First-principles data

compound & space group & system & functional & result & expt. \\
\hline
Ge2SSe & P2_1/m & - & GGA-PBE & calculated band gap 0.92 eV & Ge2SSe (alloy, Pnma): band gap = 1.38 eV (polarised absorption and photoreflectance) \\
MgW & Cmmm & +0.75% biaxial strain parallel to (001) & GGA-PBEsol & volume 16.8 Å³/atom & unstrained MgW (P2/c): volume = 32.58 Å³/atom (diffraction) \\
AlN & - & - & B3LYP & calculated band gap 6.16 eV & band gap = 5.9 eV (wurtzite, 300 K) \\
Co2Ag3Cu & P2/m & under 1.5 GPa & EAM (force field) & volume 14.3 Å³/atom & - \\
Cd3HgZn2Te6 & P3m1 & under 6 GPa & HSE06@PBE & calculated smallest direct gap 1.354 eV & - \\
CsSnI2Br & Imma & atomic ordering with C2/m symmetry & PBE0@PBE & calculated band gap 1.30 eV & CsSnI2Br (phase not stated): optical gap = 1.37 eV (Tauc plot) \\
Zr3MnNi2Ge6 & Immm & - & GGA-PBE & largest spin moment on one atom 1.630 μB & - \\
PbSnSSe & R3m & - & GGA-PBE & formation energy -0.49 eV/atom & - \\